r2SCAN run on GaBP₂ (R3m), +3% biaxial strain in the (0001) plane finished: a-axis length = 3.634 Å, c-axis length = 17.44 Å, density = 3.559 g/cc, average nearest-neighbour interatomic distance = 2.097 Å, shortest bond length from B to its first coordination sphere = 1.959 Å, longest center-to-vertex distance in the B coordination polyhedron = 2.185 Å
r2SCAN run on BaSrAg₄Ge₂Si₂ (Amm2), +1.5% biaxial strain in the (001) plane finished: a-axis length = 6.469 Å, b lattice parameter = 6.483 Å, c-axis length = 10.49 Å, density = 6.477 g/cc, average nearest-neighbour interatomic distance = 2.703 Å, shortest bond length from Ba to its first coordination sphere = 3.431 Å
r2SCAN run on K₃P (P6₃/mmc), +2.4% biaxial strain in the (0001) plane finished: a-axis length = 5.813 Å, c-axis length = 9.974 Å, density = 1.687 g/cc, average nearest-neighbour interatomic distance = 3.304 Å, shortest bond length from K to its first coordination sphere = 3.286 Å, longest center-to-vertex distance in the K coordination polyhedron = 3.762 Å; vs expt.: unstrained K3P (P63/mmc): a = 5.691, c = 10.05 Å (powder, X-ray diffraction)
r2SCAN run on Mg2CdZnTe4 (Pmm2) finished: a-axis length = 4.515 Å, b lattice parameter = 9.067 Å, c-axis length = 6.404 Å, density = 4.667 g/cc, average nearest-neighbour interatomic distance = 2.732 Å, shortest bond length from Te to its first coordination sphere = 2.662 Å
r2SCAN+rVV10 run on SiSe (Cmc2₁) finished: a-axis length = 3.506 Å, b lattice parameter = 14.04 Å, c-axis length = 3.965 Å, density = 3.642 g/cc, average nearest-neighbour interatomic distance = 2.302 Å
r2SCAN run on RuCoPbO₆ (P312), at 8 GPa finished: a-axis length = 4.949 Å, c-axis length = 4.550 Å, density = 7.971 g/cc, average nearest-neighbour interatomic distance = 1.905 Å
r2SCAN run on WB2 (R-3m) finished: a-axis length = 3.010 Å, c-axis length = 20.94 Å, density = 12.46 g/cc, average nearest-neighbour interatomic distance = 1.935 Å; vs expt.: WB2 (hexagonal): density 12.75 g/cm³
r2SCAN run on TiNi₂ (Cmcm), +1% uniaxial strain along [010] finished: a-axis length = 7.718 Å, b lattice parameter = 4.503 Å, c-axis length = 4.192 Å, density = 7.533 g/cc, average nearest-neighbour interatomic distance = 2.450 Å, shortest bond length from Ni to its first coordination sphere = 2.450 Å
r2SCAN run on Cu2SiS2Te (Imm2), at 12 GPa finished: a-axis length = 3.745 Å, b lattice parameter = 10.80 Å, c-axis length = 5.296 Å, density = 5.378 g/cc, average nearest-neighbour interatomic distance = 2.185 Å, shortest bond length from S to its first coordination sphere = 2.079 Å
r2SCAN+D3(BJ) run on Hf₂TiSe₆ (R3̄) finished: a-axis length = 6.387 Å, c-axis length = 18.44 Å, density = 6.721 g/cc, average nearest-neighbour interatomic distance = 2.595 Å, shortest bond length from Ti to its first coordination sphere = 2.578 Å, longest center-to-vertex distance in the Ti coordination polyhedron = 2.578 Å
HSE06+D3 run on α-N (Pa3̄) finished: a-axis length = 5.545 Å, density = 1.091 g/cc, average nearest-neighbour interatomic distance = 1.102 Å, shortest bond length from N to its first coordination sphere = 1.102 Å, longest center-to-vertex distance in the N coordination polyhedron = 1.102 Å; vs expt.: a = 5.644 Å (α, cubic, 4.2 K), density 1.02 g/cm³ (α, cubic, X-ray)
r2SCAN run on Pd₂CuSn₄ (R3̄m), at 3 GPa finished: a-axis length = 4.257 Å, c-axis length = 26.99 Å, density = 8.835 g/cc, average nearest-neighbour interatomic distance = 2.646 Å, shortest bond length from Sn to its first coordination sphere = 2.662 Å, longest center-to-vertex distance in the Sn coordination polyhedron = 3.415 Å
r2SCAN run on YSF (Pnma), -1% biaxial strain in the (001) plane finished: a-axis length = 11.33 Å, b lattice parameter = 3.981 Å, c-axis length = 5.369 Å, density = 3.837 g/cc, average nearest-neighbour interatomic distance = 2.413 Å, shortest bond length from S to its first coordination sphere = 2.705 Å; vs expt.: unstrained YSF (hexagonal β, P63/mmc): density 3.97 g/cm³ (X-ray density)
r2SCAN run on TaNbMo₈ (Cmmm), +1% biaxial strain in the (001) plane finished: a-axis length = 4.536 Å, b lattice parameter = 16.10 Å, c-axis length = 4.447 Å, density = 10.65 g/cc, average nearest-neighbour interatomic distance = 2.720 Å, shortest bond length from Nb to its first coordination sphere = 2.781 Å
r2SCAN run on chalcopyrite BeSiN₂ (I4̄2d), at 7.5 GPa finished: a-axis length = 4.010 Å, c-axis length = 8.050 Å, density = 3.341 g/cc, average nearest-neighbour interatomic distance = 1.734 Å, shortest bond length from Si to its first coordination sphere = 1.729 Å, longest center-to-vertex distance in the Si coordination polyhedron = 1.729 Å; vs expt.: BeSiN2 (wurtzite, P63mc) at ambient pressure: density 3.24 g/cm³ (X-ray density)
r2SCAN run on Nb₃Ru₄Cu (I4/mmm), -3.6% biaxial strain in the (001) plane finished: a-axis length = 4.263 Å, c-axis length = 12.81 Å, density = 10.65 g/cc, average nearest-neighbour interatomic distance = 2.621 Å, shortest bond length from Cu to its first coordination sphere = 2.681 Å, longest center-to-vertex distance in the Cu coordination polyhedron = 3.119 Å